First-principles data

r2SCAN meta-GGA run on Sr2AgGa (P4/mmm) finished: near-Fermi-level density of states (DOS, window half-width ≈ 0.4 eV) = 0.666 states/eV per atom
r2SCAN+D3(BJ) run on RbLaSe₂ (#166) finished: theoretical minimum vertical band gap = 2.933 eV
r2SCAN+SOC run on ZrPtPdIn (#216), (1 1 0) surface, 4.6 Å thick finished: near-Fermi-level density of states (DOS, window half-width ≈ 0.2 eV) = 0.766 states/eV per atom
DFT-LDA run on In2Se (Cmcm) finished: near-Fermi-level density of states (DOS, window half-width ≈ 0.2 eV) = 0.277 states/eV per atom
r2SCAN meta-GGA run on ceria (CeO₂) (#225), (1 1 1) surface, 6.2 Å thick finished: ionization potential (IP) = 6.48 eV [lab value: CeO2 (Fm-3m): ionisation energy 7.55 eV (film, (111) face, photoelectron spectroscopy)]
r2SCAN meta-GGA run on SrLa₂ (#164), (10-10) surface, 6.6 Å thick finished: average nearest-neighbor distance = 3.620 Å, film thickness (nucleus to nucleus) = 5.274 Å, shortest interatomic distance = 3.478 Å
DFT-LDA run on Ge₆SiC (#160), neutral germanium vacancy (V_Ge) (site 1 of 6), 32-atom simulation cell finished: near-Fermi-level density of states (DOS, window half-width ≈ 0.4 eV) = 0.219 states/eV per atom
HSE06 hybrid DFT run on Y₄Ge₇ (#4), tin-for-germanium substitution (Sn_Ge) (site 2 of 7), 1/28 substitution finished: theoretical gap between the highest occupied and lowest unoccupied levels = 0.000 eV
DFT (PBEsol) run on Ba₂IrPdIn₄ (#38), (0 1 0) surface, 9.0 Å thick finished: theoretical band-gap energy = 0.00 eV
r2SCAN+SOC run on L12 VCo₃, bismuth-for-vanadium substitution (Bi_V), 1/8 substitution finished: energy of substitution = 3.39 eV
HSE12s run on Sr₃Pd₂Sn₃ (#12), (0 1 0) surface, 9.3 Å thick finished: theoretical band-gap energy = 0.00 eV
r2SCAN meta-GGA run on In8PAs6Sb (Cm), neutral Sb-on-As antisite (site 5 of 6), 32-atom cell finished: theoretical gap between the highest occupied and lowest unoccupied levels = 0.000 eV